Calculated properties

compound	space group	method	shear elastic modulus [GPa]	E [GPa]	experimental value
monoclinic YMn2GaZr2N6	Cm, #8	DFT-r2SCAN	77	200	-
monoclinic Ga3VO7	C2, #5	DFT-r2SCAN	77	196	-
rhombohedral As2TeSe2	R3m, #160	r2SCAN+D4	21	52	-
monoclinic CoCrF7	C2/m, #12	r2SCAN+U+rVV10	30	73	-
monoclinic C10H8	P2_1/c, #14	r2SCAN+rVV10	6	16	-
BeSiBN3	C222	DFT-r2SCAN	237	558	-
tetradymite-type Bi2Te2Se	R-3m	r2SCAN+rVV10	18	46	-
monoclinic InSe	-	r2SCAN+rVV10	18	46	-
orthorhombic TiNiGe	Pnma, #62	DFT-r2SCAN	92	234	-
GaTe3Cl4	P1	r2SCAN+rVV10	4	11	-
tetragonal Co6Ir2B	P4_2/m, #84	DFT-r2SCAN	68	184	-
rhombohedral BaCaIn4Bi2Sb2	R-3m, #166	r2SCAN+rVV10	21	54	-
monoclinic Fe18Al20Ge	P2/m, #10	DFT-r2SCAN	64	160	-
orthorhombic SrCuScTe3	Cmcm, #63	r2SCAN+rVV10	22	57	-
V4O5	P41	r2SCAN+U	85	218	-
hexagonal MgMn2Te3	P6_3/mcm, #193	r2SCAN+rVV10	26	68	-
orthorhombic WRuIr2	Cmcm, #63	DFT-r2SCAN	224	559	-
monoclinic HfWO4	P2_1/c, #14	DFT-r2SCAN	120	313	-
tetragonal Ti4V4N7	I4/mmm, #139	DFT-r2SCAN	172	418	-
triclinic W3Se2S12	P1, #1	r2SCAN+D4	16	40	-
monoclinic AlGeSe	P2/m, #10	r2SCAN+rVV10	21	52	-
hexagonal VN	P6_3/mmc, #194	DFT-r2SCAN	228.3	536	VN (Fm-3m): shear modulus 159 GPa (isotropic average); VN (NaCl type, Fm-3m): Young's modulus 357 GPa
beta-BiFeO3	Pnma, #62	r2SCAN+U	76	200	-
tetragonal SrCuF4	I4/mcm, #140	r2SCAN+U	27	73	-
trigonal Sr4Sb2O9	P321, #150	DFT-r2SCAN	44	113	-
Fe2O3	Imma	r2SCAN+U	65	173	Fe2O3 (R-3c): Young's modulus 228 GPa (298 K); Fe2O3 (hematite, R-3c): shear modulus 91 GPa (298 K, isotropic average)
monoclinic MoMnC	P2_1/c, #14	DFT-r2SCAN	115	291	-
hexagonal V3MnB8	P6/mmm, #191	DFT-r2SCAN	222	516	-
HgNiO2	R-3m	r2SCAN+U	27	75	-
Y2NiRh4B4	Fmmm	DFT-r2SCAN	99	251	-
monoclinic AgAuS	P2_1/m, #11	r2SCAN+rVV10	12	33	-
orthorhombic MoMnRuIr5	Amm2, #38	DFT-r2SCAN	169	430	-